Computed values

We ran PBEsol on Rb2NbVO6 (C2/m) and found that its ΔE_f is -2.44 eV per atom.
We ran r2SCAN on UN (R-3m) and found that its ΔE_f is -1.52 eV per atom. Experiment gives UN (Fm-3m) a formation enthalpy of -294.6 kJ/mol, or -1.527 eV/atom (298 K).
When Li3IrAl2 (P-3m1) is calculated with r2SCAN, the ΔE_f is -0.50 eV per atom.
We ran PBEsol on SrZn2 (P6/mmm) and found that its ΔE_f is -0.20 eV per atom.
We ran r2SCAN on RbWPN4 (P63) and found that its ΔE_f is -0.68 eV per atom.
When Li2MgIr2 (I4/mmm) is calculated with r2SCAN+rVV10, the ΔE_f is -0.06 eV per atom.
We ran HSE06 on KTaO3 (Pm-3m) and found that its ΔE_f is -2.74 eV per atom. Measurements on it find a formation enthalpy of -1408 kJ/mol (perovskite, powder, calorimetry).
We ran r2SCAN+D4 on Bi4Cl3F (Cm) and found that its ΔE_f is -0.94 eV per atom.
We ran r2SCAN+rVV10 on K4Al3F13 (C2/m) (no spin) and found that its ΔE_f is -3.62 eV per atom.
When NaReN2 (P6_3/mmc) is calculated with r2SCAN, the ΔE_f is -0.49 eV per atom.
We ran r2SCAN on Ca2Pt7AlP3 (I-4m2) and found that its ΔE_f is -1.01 eV per atom.
When AlSbO3 (P-31m) is calculated with r2SCAN+rVV10, the ΔE_f is -2.39 eV per atom.
When KSr3BiO6 (C2/c) is calculated with r2SCAN, the ΔE_f is -2.25 eV per atom.
We ran r2SCAN on Ta2Se3 (P2_1/m) and found that its ΔE_f is -0.85 eV per atom.
We ran r2SCANh on AcCl3 (P6_3/m) and found that its ΔE_f is -2.93 eV per atom.
We ran r2SCAN on LaAu2Al2 (P4/nmm) and found that its ΔE_f is -0.83 eV per atom.
We ran r2SCAN+rVV10 on RhPb2 (I4/mcm) and found that its ΔE_f is -0.11 eV per atom.
When Zr3Ru2Rh4B6 (P1) is calculated with r2SCAN, the ΔE_f is -0.70 eV per atom.
When GaWN3 (Cc) is calculated with r2SCAN, the ΔE_f is -0.32 eV per atom.
We ran r2SCAN+rVV10 on stannite Cu2CdGeSe4 and found that its ΔE_f is -0.40 eV per atom.
When Sr4SbBr5 (Immm) is calculated with r2SCAN+rVV10, the ΔE_f is -2.12 eV per atom.
We ran r2SCAN on SiH (Pnma) and found that its ΔE_f is 0.04 eV per atom.
When CsLuO2 (Ima2) is calculated with r2SCAN, the ΔE_f is -2.84 eV per atom.
When LiCa2RhN2 (Pmmm) is calculated with r2SCAN, the ΔE_f is -0.72 eV per atom.
When Ti4Mo2ZnGe (R3m) is calculated with r2SCAN, the ΔE_f is -0.08 eV per atom.
When LiFe2Si (Pmmn) is calculated with r2SCAN, the ΔE_f is -0.11 eV per atom.
We ran r2SCAN+rVV10 on PdAsPo (P213) and found that its ΔE_f is -0.24 eV per atom.
When La3Sn (Pm-3m) is calculated with r2SCAN, the ΔE_f is -0.56 eV per atom.
We ran r2SCAN on LaCuZnSb2 (P3m1) and found that its ΔE_f is -0.61 eV per atom.
When La3TlN (Pm-3m) is calculated with r2SCAN+rVV10, the ΔE_f is -1.02 eV per atom.
We ran r2SCAN on PbS (Cmcm) and found that its ΔE_f is -0.64 eV per atom. In the lab, PbS (Fm-3m) shows a formation enthalpy of -100.4 kJ/mol (298 K).
We ran PBEsol on SrRu2Sn2 (I4/mmm) and found that its ΔE_f is -0.20 eV per atom.